Simulation summary

[DFT-PBE] YInGa2O6 (space group R3): theoretical band-gap energy = 2.32 eV
[HSE06@PBE] WPb₂O₅ (space group #12): theoretical band-gap energy = 4.03 eV; vs experimental value: band gap = 3.9 eV (powder, UV/Vis reflectance absorption edge)
[PBE+D3(BJ)] SnO (tin(II) oxide) (space group #31), -2% uniaxial strain along [001]: hole effective mass (harmonic mean over directions) = 0.894 m₀
[DFT-PBEsol] HfGeSi₂O₈ (space group #47), at 10 GPa: theoretical band-gap energy = 1.70 eV
[DFT-PBEsol] Na₂HCl (space group #166), +2% biaxial strain in the (0001) plane: strain energy = 1.987 meV atom⁻¹, mean in-plane stress σ∥ (positive = tensile) = 0.910 GPa
[DFT (LDA)] In3GaAl2P6 (space group P3m1): vt (polycrystal) = 3.172 km s⁻¹, Debye temperature ΘD from the average sound velocity = 373.5 K
[revTPSS] PbSnO₃ (lead metastannate) (space group #221), on the lattice of PbTiO3: CBM effective mass = 0.27 m₀
[DFT-PBEsol] AlSc₃InN₅ (space group #8): theoretical lowest direct bandgap = 1.531 eV
[DFT-PBE] HfTi₂SrO₆ (space group #155): E_f = -2.89 eV atom⁻¹
[DFT-PBE] Zn₅MgO₆ (space group #8): smallest first-neighbour distance of oxygen = 1.980 Å, longest O–X distance (X = first-shell neighbor) = 2.018 Å
[DFT-PBEsol] CSi₇ (space group #8): average DOS within approximately ±0.2 eV of the Fermi level = 0.070 states/eV per atom
[PBE+D3(BJ)] SbSeI (antimony selenide iodide) (space group #62), +2.4% biaxial strain in the (100) plane, other dimensions held: avg. NN distance rNN = 2.820 Å, smallest first-neighbour distance of antimony = 2.647 Å, longest Sb–X distance (X = first-shell neighbor) = 3.165 Å
[DFT-PBEsol] Al₁₀Cu₄Ru (space group #166), +0.8% biaxial strain in the (0001) plane: average DOS within approximately ±0.4 eV of the Fermi level = 0.342 states/eV per atom, strain energy = 1.133 meV atom⁻¹, mean in-plane stress σ∥ (positive = tensile) = 1.487 GPa
[DFT-PBEsol] Sn₂CdPb₃S₆ (space group #65), +0.75% biaxial strain in the (100) plane (remark: doubtful: the average over energy may be far from the value at the Fermi level itself, and can even change the other way): average DOS within approximately ±0.4 eV of the Fermi level = 0.056 states/eV per atom
[DFT-PBE] Al₂CuRh (space group #225), +1.12% shear strain between [001] and [110]: theoretical band-gap energy = 0.00 eV
[DFT (r2SCAN)] Al₅CuPt₂ (space group #6): smallest first-neighbour distance of copper = 2.590 Å, longest Cu–X distance (X = first-shell neighbor) = 3.019 Å
[hybrid DFT (HSE06)] CeOSe (space group #216), on the lattice of CeOS: theoretical lowest direct bandgap = 2.489 eV
[DFT-PBE] AlScMgO₄ (space group #160), +1.5% biaxial strain in the (0001) plane: strain energy = 4.215 meV atom⁻¹, mean in-plane stress σ∥ (positive = tensile) = 4.113 GPa
[DFT-PBEsol] Ti₃SrBa₂O₉ (space group #38), -1.6% biaxial strain in the (001) plane (remark: doubtful: the cell may not be fully relaxed): avg. NN distance rNN = 2.062 Å, smallest first-neighbour distance of titanium = 1.872 Å, longest Ti–X distance (X = first-shell neighbor) = 2.104 Å
[PET-MAD-S 1.6 (machine-learned potential)] ZrTiO₄ (zirconium titanate) (space group #31), +2% biaxial strain in the (001) plane: strain energy = 4.347 meV atom⁻¹, mean in-plane stress σ∥ (positive = tensile) = 1.834 GPa
[LAK] PtNiSi2 (space group Pmn21), +2% uniaxial strain along [100]: average DOS within approximately ±0.2 eV of the Fermi level = 0.249 states/eV per atom
[DFT (r2SCAN)] WHfO₅ (space group #31), at 8 GPa: theoretical band-gap energy = 1.15 eV
[WC] ZrHfCSe (space group #160), +2.4% biaxial strain in the (0001) plane (remark: doubtful): average Fermi velocity = 4.976 10⁵ m/s
[PET-OMAD-S (machine-learned potential)] WMoGe₂ (space group #4): G_Hill = 107.7 GPa, isotropic Young's modulus in the Voigt–Reuss–Hill (VRH) scheme = 275.0 GPa, polycrystalline Poisson's ratio ν (Hill average) = 0.277, longitudinal wave velocity of the polycrystalline aggregate = 5.471 km s⁻¹, vt (polycrystal) = 3.041 km s⁻¹, Debye temperature ΘD from the average sound velocity = 407.5 K
[LDA (VWN)] SnAu₂Pd (space group #216): theoretical band-gap energy = 0.00 eV
[DFT-PBE] Pd₆GeBi (space group #166), +3% biaxial strain in the (0001) plane, other dimensions held: average DOS within approximately ±0.2 eV of the Fermi level = 0.613 states/eV per atom, strain energy = 24.01 meV atom⁻¹, mean in-plane stress σ∥ (positive = tensile) = 7.297 GPa
[DFT-PBEsol] Cr₂V (space group #164): E_f = 0.29 eV atom⁻¹
[DFT (LDA)] AlGaIn₂O₆ (space group #8), +0.75% uniaxial strain along [010]: a-axis lattice constant = 11.85 Å, b = 3.157 Å, unit-cell edge length c = 5.932 Å, D_calc = 6.363 g cm⁻³, avg. NN distance rNN = 1.911 Å, smallest first-neighbour distance of oxygen = 1.811 Å
[DFT (LDA)] GeSi₂N₄ (space group #6), -3.6% biaxial strain in the (100) plane: theoretical band-gap energy = 3.89 eV
[rSCAN] Ca2N (space group R-3m) (remark: doubtful: it includes the strain energy of another functional's geometry): E_f = -0.91 eV atom⁻¹
[PET-OMAD-S (machine-learned potential)] GeWO5 (space group Amm2) (remark: without LO-TO splitting): highest-frequency Γ mode without LO–TO splitting = 875 cm⁻¹
[MACE-MPA-0 (machine-learned potential)] wurtzite mercury(II) telluride, on the lattice of CdTe: lowest Γ-point phonon frequency excluding acoustic modes (imaginary reported as negative) = 23.50 cm⁻¹